crystal, symmetry, system, measured, theory, result
Ta5NbMo6, Immm, "(001) surface, 20.3 Å film", -, HSE12s, computed band gap 0.00 eV
Sn2ZnSr, P21/m, "(010) facet, film thickness 13.5 Å", -, DFT-HSE06, density of states within about 0.2 eV of the Fermi level 0.267 states/eV per atom
Cu4Co, R-3m, "(0001) facet, film thickness 10.3 Å", -, PET-OMat-S (machine-learned potential), surface energy 1.42 J/m²
K2CsBr3, P-3m1, "neutral Cs_K center, periodic cell with 24 atoms", -, DFT-HSE06, computed widest gap near the Fermi level 5.396 eV; computed gap between filled and empty levels 5.396 eV
Cs4CaF5, I4/m, "(001) surface, 4.5 Å film", -, r2SCAN+SOC, computed band gap 0.00 eV
Ni7As2Te, I4/mmm, -, -, DFT-PBEsol, density of states within about 0.2 eV of the Fermi level 0.704 states/eV per atom
tetragonal TiSrO3, I4/mcm, -, "band gap 3.26 eV (perovskite, single crystal, 3 K, optical absorption)", r2SCAN+D3(BJ), computed widest gap near the Fermi level 2.304 eV; computed gap between filled and empty levels 2.304 eV
Ga3Ag8Ba3, P-1, -, -, MS-PBEl, density of states within about 0.4 eV of the Fermi level 0.482 states/eV per atom